1. In3PAsSb (space group Imm2, No. 44): r2SCAN+D3(BJ) isotropic aggregate VS 2.253 km/s, Debye temperature (elastic) 243.1 K
2. BaSnO2 (space group P4mm, No. 99), -2.25% biaxial strain in the (001) plane, other dimensions held: LDA (remark: doubtful: it relaxed to a cell whose proportions differ from the given one's by over 8%) strain energy Es 12.59 meV atom⁻¹, average in-plane normal stress (+ tensile, − compressive) -5.485 GPa
3. beta-BaV2P4O14: PBE+U a-axis lattice constant 6.254 angstrom, unit-cell parameter b 6.383 angstrom, cell parameter along the c axis 8.055 angstrom; vs lab value: a = 6.269, b = 7.864, c = 6.159 Å (on the paper's own axes)
4. monoclinic BaBiO3 (space group C2/m, No. 12), +3.38% shear strain between [100] and [010]: TPSS calculated direct band gap 1.107 eV
5. zinc-blende ZnS, +1.6% biaxial strain in the (001) plane: LDA volume per atom 19 A^3/atom; vs lab value: unstrained ZnS (F-43m): volume 20.51 Å³/atom (diffraction)
6. GeSe2, sheet: LDA formation energy -0.1 eV atom⁻¹
7. NbMoN2 (space group R-3m, No. 166): GGA-PBEsol volume per atom 10 A^3/atom
8. TiTaNb2Ru4 (space group Amm2, No. 38), at 4 GPa: MACE-MPA-0 (machine-learned potential) volume per atom 15 A^3/atom
9. Ti2TaNbN4 (space group P2/m, No. 10): GGA-PBE D(E) averaged from about 0.2 eV below to about 0.2 eV above EF 0.444 states/eV per atom
10. InGaSe2 (space group R3m, No. 160), +2% biaxial strain in the (0001) plane: PBE+D3(BJ) lowest optical-branch frequency at the BZ center (negative for an imaginary mode) 46.28 cm-1
11. CuSbBr4 (space group P2/m, No. 10): vdW-DF2 (remark: doubtful) average electron effective mass 0.55 mₑ
12. Pt3Fe (space group C2/m, No. 12): SevenNet-0 (machine-learned potential) volume per atom 15 A^3/atom; vs lab value: Pt3Fe (Pm-3m): volume 14.42 Å³/atom (diffraction)